Calculated properties

1. B2 AuZn (space group Pm-3m), shear strain of +4.5% between the [001] and [110] directions: r2SCAN lowest zone-centre optic mode frequency (negative when imaginary) 118.1 cm^-1
2. Si7Ge4Sn3 (space group Cm), (010) biaxial strain, ε = +2.4%: GFN1-xTB (tight binding) E(ε) − E(0) 11.62 meV/atom, average in-plane normal stress (+ tensile, − compressive) 3.111 GPa
3. 1T-hafnium(IV) sulfide, +3% biaxial strain in (0001), no Poisson relaxation: HSE06 theoretical smallest valence-to-conduction band gap at the same k-point 2.610 eV
4. L12 ScPd3 (space group Pm-3m): LAK theoretical bandgap energy 0.00 eV
5. AlPb2NbO6 (space group Pmm2), lattice fixed to that of ScPb2NbO6: PBEsol hole eff. mass (directional harmonic avg.) 0.642 m₀
6. Hf5CN4 (space group I4/m): r2SCAN near-Fermi-level density of states (DOS, window half-width ≈ 0.2 eV) 0.256 states/eV per atom
7. rutile SnO2 (space group P42/mnm): PBEsol theoretical bandgap energy 0.92 eV; vs experimental value: band gap = 3.6 eV (bulk)
8. HfGeO4 (space group I41md): PBE atomic volume 11.4 Å3/atom; vs experimental value: HfGeO4 (I41/a): volume = 10.34 Å³/atom (diffraction)
9. NbNO (space group I41md), uniaxial [110] strain of -1%: PET-OMat-S (machine-learned potential) E(ε) − E(0) 0.632 meV/atom, uniaxial stress σ (positive in tension) -1.473 GPa
10. NbRu2Al (space group Fm-3m): PBEsol atomic volume 14.4 Å3/atom; vs experimental value: volume = 14.43 Å³/atom (diffraction)
11. smithsonite (ZnCO3) (space group R-3c), +3% biaxial strain in the (10-10) plane: HSE06@PBE theoretical smallest valence-to-conduction band gap at the same k-point 6.264 eV
12. monoclinic hafnium(IV) oxide: MACE-MPA-0 (machine-learned potential) energy difference ΔE with respect to the fluorite structure -72.88 meV/atom
13. rutile-type iron difluoride, shear strain of +2.25% between the [110] and [001] directions: HSE06 (remark: doubtful: it includes the strain energy of another functional's geometry) E(ε) − E(0) 0.746 meV/atom
14. SiGe (space group P-3m1): Tersoff (force field) atomic volume 21.3 Å3/atom
15. W3MoO12 (space group Pmm2), +0.8% biaxial strain in the (001) plane: PBEsol (remark: without LO-TO splitting) top zone-centre optical mode 997 cm^-1
16. CsCl-type RuSi (space group Pm-3m): PET-OMat-S (machine-learned potential) ΔHf -0.62 eV atom⁻¹; vs experimental value: RuSi (phase not stated): formation enthalpy = -15.9 kcal/mol (298 K)
17. CdHgS2 (space group Cm), uniaxial [100] strain of +1%: r2SCAN a 15.58 Å, b lattice parameter 4.176 Å, c-axis length 7.234 Å, mass density 6.048 g/cm3, average nearest-neighbor distance ⟨dNN⟩ 2.555 Å, d_min(Cd–first shell) 2.548 Å
18. Rb2PbO3 (space group Cmc21): HSE06@PBE theoretical smallest valence-to-conduction band gap at the same k-point 2.671 eV
19. α-disodium molybdate, +1% strain along [001], no Poisson relaxation: r2SCAN lowest zone-centre optic mode frequency (negative when imaginary) 116.7 cm^-1, average ε∞ 2.794, mean long-wavelength refractive index 1.672, birefringence Δn (ne − no) 0.004; vs experimental value: unstrained Na2MoO4 (Fd-3m): refractive index = 1.714
20. Ba3SrO2I4 (space group Cm), uniaxial [010] strain of -1.2%: MACE-MPA-0 (machine-learned potential) atomic volume 36.0 Å3/atom
21. half-Heusler NbFeBi (space group F-43m): r2SCAN hole eff. mass (directional harmonic avg.) 0.958 m₀, polycrystalline shear modulus in the Voigt-Reuss-Hill approximation 62.59 GPa, Young's modulus (Voigt–Reuss–Hill average) 166.0 GPa, single-crystal elastic constant C11 298.9 GPa, single-crystal elastic constant C12 88.67 GPa
22. In5Ga3Se8 (space group P3m1): MACE-MPA-0+D3(BJ) (machine-learned potential) atomic volume 28.1 Å3/atom
23. Bi2Sb2Se3Te3 (space group Cm): PBE+D3(BJ) a 14.96 Å, b lattice parameter 4.130 Å, c-axis length 9.641 Å, mass density 7.153 g/cm3, average nearest-neighbor distance ⟨dNN⟩ 2.804 Å, lattice parameter β (conventional cell) 93.34 degrees
24. WMo6 (space group Fmmm), (001) biaxial strain, ε = +2.25%: PET-OMat-S (machine-learned potential) atomic volume 16.2 Å3/atom